Calculated properties

HfZrCS (P-3m1), neutral S-on-C antisite (next to 6 Zr), 32-atom cell
functional: r²SCAN
average outward displacement of the defect's nearest neighbors: 0.145 Å
greatest distance moved by any host atom: 0.147 Å

InGa3N3As (Cm)
functional: r2SCAN+SOC
N(E) within ~0.4 eV of EF: 0.053 states/eV per atom

Cu2ZnSiS4 (Fmm2)
functional: r²SCAN
calculated VBM–CBM gap: 1.68 eV
measured: Cu2ZnSiS4 (orthorhombic, wurtzite-derived, Pmn21): band gap 3.04 eV

Ta2Co2AlSb(110) surface (I-42d), 6.1 Å film
functional: optPBE-vdW
remark: doubtful: it includes the strain energy of another functional's geometry
surface energy σ: 2.34 J/m²

Na2ThP2 (P-3m1), arsenic substituting for phosphorus, 1 in 18
functional: HSE06
calculated largest eigenvalue gap in the neighborhood of the Fermi level: 2.005 eV
calculated occupied-unoccupied gap: 2.005 eV

La3SiC2O9F3 (Amm2)
functional: r²SCAN
crystal density: 4.750 g/cc
⟨dNN⟩: 1.704 Å
unit-cell parameter a: 5.112 Å
unit-cell edge length b: 12.30 Å
c: 7.449 Å
avg. distance from C to its 3 NNs: 1.294 Å

YHg3 (P63/mmc)
functional: r²SCAN
volume: 23.4 Å^3/atom
measured: volume 22.56 Å³/atom (diffraction)

chalcopyrite GaAlAs2(110) surface (I-42d), 6.0 Å film
functional: WC
remark: doubtful: it includes the strain energy of another functional's geometry
surface energy σ: 0.80 J/m²

Ta3W3Si2Ge (P-62m)
functional: PET-OMat-S (machine-learned potential)
polycrystalline shear modulus in the Voigt-Reuss-Hill approximation: 107.3 GPa
Hill-averaged Young's modulus: 278.4 GPa
C11: 378.6 GPa
C12: 168.0 GPa
C13: 170.7 GPa
C33: 293.6 GPa

KAuCl2(100) surface (C2/m), 4.1 Å film
functional: WC
calculated lowest direct band-gap energy E_dir: 4.095 eV

ScPt2In, thin film exposing the (110) face, about 9 Å thick, with Mg for the outermost In
functional: PBEsol
remark: doubtful
N(E) within ~0.2 eV of EF: 0.542 states/eV per atom

Fe2CoNi(11-20) surface (R3m), 4.9 Å film
functional: r2SCAN+rVV10
remark: doubtful: it includes the strain energy of another functional's geometry
surface energy σ: 2.64 J/m²

MgHfBi, thin film exposing the (100) face, about 11 Å thick ({110} on the underlying tetragonal axes), with Al for the outermost Mg
functional: HSE06
N(E) within ~0.2 eV of EF: 0.368 states/eV per atom

Fr2ScInCl6 (Fm-3m)
functional: PET-MAD-S 1.6 (machine-learned potential)
heat of formation: -2.15 eV atom⁻¹

Y8ZnAl2(010) surface (C2/m), 7.6 Å film
functional: r2SCAN+SOC
E_vac − EF: 3.34 eV

Ta2TiC3 (P-3m1), chlorine substituting for carbon (site 4 of 4), 1 in 24
functional: HSE12
N(E) within ~0.4 eV of EF: 0.172 states/eV per atom

PtPd5As (P4/mmm)
functional: r²SCAN
unit-cell parameter a: 3.954 Å
c: 7.034 Å
crystal density: 12.11 g/cc
⟨dNN⟩: 2.571 Å
avg. distance from As to its 8 NNs: 2.480 Å

orthorhombic GdAlO3, zinc substituting for aluminum, 1 in 8
functional: r²SCAN
total spin magnetic moment of the cell: 57 μB
highest spin magnetic moment among all atomic sites: 6.928 μB

Ag2TlAlS4 (I-4), lead substituting for silver (site 1 of 2), 1 in 8
functional: SG4
ΔE_sub: 0.45 eV

LaNbO4 (I41/a), hafnium substituting for niobium, 25% Hf
functional: AM05
total spin magnetic moment of the cell: 0.986 μB
highest spin magnetic moment among all atomic sites: 0.115 μB

Ac4Ag4O4SeS3 (I4mm)
functional: MACE-MPA-0 (machine-learned potential)
volume: 20.5 Å^3/atom

Bi2OS2 (Cmme), iodine substituting for sulfur (4-fold site), 1 in 12
functional: optPBE-vdW
calculated largest eigenvalue gap in the neighborhood of the Fermi level: 0.828 eV
calculated occupied-unoccupied gap: 0.000 eV
measured: undoped Bi2OS2 (tetragonal layered, CeOBiS2 type, P4/nmm): band gap 0.99 eV (powder, diffuse reflectance)

BeCdZn2S4 (R3m), phosphorus substituting for sulfur (next to 1 Be and 3 Zn), 1 in 16
functional: PBEsol
remark: doubtful: the moment doesn't fit the electron count, so bands are partly filled on this k-mesh
total spin magnetic moment of the cell: 0.556 μB
highest spin magnetic moment among all atomic sites: 0.113 μB

Ni2Zr3Ge4(010) surface (C2/m), 4.0 Å film
functional: r²SCAN
surface energy σ: 1.52 J/m²